DFT results

Compound  Symmetry  System  experiment  Method  Remark  Cell volume per atom [Å3/atom]
Mg3STe2  P-3m1  +1% biaxial strain in the (10-10) plane  -  GGA-PBEsol  -  23.2
rhombohedral titanium nitride bromide  R-3m, #166  -2% uniaxial strain parallel to [11-20]  unstrained TiNBr (Pmmn): volume 18.26 Å³/atom (diffraction)  MACE-MPA-0+D3(BJ) (machine-learned potential)  -  16.7
TiMoS3Se  P3m1  +0.75% uniaxial strain along [11-20]  -  vdW-DF-cx  -  18.8
monoclinic Ba2BiNbO6  C2/m, #12  -  -  r²SCAN+D3(BJ)-ATM  -  15.7
monoclinic CsK2In2I5  C2/m, #12  -  -  GGA-PBEsol  -  44.0
hexagonal Sc2TeSeH2  P-6m2, #187  -  -  r²SCAN  -  15.3
Mg2STe  I-42d  at 1 GPa  -  PET-OMAD-S+D3(BJ) (machine-learned potential)  -  25.9
tetragonal Rb2SeCl4IBr  I4mm, #107  -  -  PET-OMat-S (machine-learned potential)  -  34.2
trigonal TiSiC2  P3m1, #156  external pressure of 3 GPa  -  r²SCAN  -  11.5
tetragonal NdInOSe2  P4/nmm, #129  external pressure of 3 GPa  -  r²SCAN  -  21.2
rhombohedral PbSnSSe  R-3m, #166  -  -  HSE03  -  26.9
otavite (CdCO3)  R-3c  -  volume 11.39 Å³/atom (diffraction)  LDA  -  10.9
tetragonal AgAlSiS4  I-4, #82  +0.5% (001) biaxial strain  -  N12  -  21.6
tetragonal Ni7Al  I4/mmm, #139  +1.5% (100) biaxial strain  -  GGA-PBEsol  -  10.7
tetragonal K2CdGeS4  I-4, #82  -  -  r²SCAN  -  27.1
tetragonal Mg2ZnO3  I4/mmm, #139  external pressure of 4 GPa  -  r²SCAN  -  9.2
cubic lithium phosphide  Pm-3n, #223  -  Li3P (P63/mmc): volume 14.63 Å³/atom (167 K, diffraction)  PET-OMAD-S+D3(BJ) (machine-learned potential)  -  12.1
trigonal In5GaSe3S3  P3m1, #156  +0.75% (0001) biaxial strain  -  HSE06+D3(BJ)  -  26.2
cubic LiZrIrPb  F-43m, #216  -  -  LDA  -  16.9
orthorhombic K2PtS2  Immm, #71  -  volume 23.82 Å³/atom (diffraction)  GGA-PBEsol  -  23.6
CaCu2Sn  P4/mmm  -  -  r²SCAN  -  19.0
monoclinic calcium carbide-III  -  -  CaC2 (P-1): volume 16.32 Å³/atom (diffraction)  PET-OMAD-S (machine-learned potential)  -  15.7
rhombohedral ordered In0.4Al0.6As0.6P0.4  R3m, #160  external pressure of 4.5 GPa  -  r²SCAN  -  22.7
chernovite (yttrium arsenate)  -  -  volume 12.40 Å³/atom (diffraction)  r²SCAN  -  13.2
Mg6HgO7  I4/mmm  -  -  SevenNet-0 (machine-learned potential)  -  10.7
trigonal Sn2PtSe6  P-31m, #162  +1.5% (0001) biaxial strain  -  rev-vdW-DF2  -  25.7
Cu3Au-type Pt3Cd  -  -  -  GGA-PBEsol  -  15.7
YPdAgGe2  I-4m2  -  -  MACE-MPA-0 (machine-learned potential)  -  19.1
tetragonal HfZr2Cu  P4/mmm, #123  +0.8% (001) biaxial strain  -  HSE  -  20.4
monoclinic SnBr2I2  C2/c, #15  -  -  rVV10  -  39.4
Cd4Zn2Se3STe2  C2  -  -  GGA-PBEsol  -  27.4
tetragonal ScRh2CuB  P4/mmm, #123  -  -  MS0  doubtful: the cell isn't fully relaxed  13.3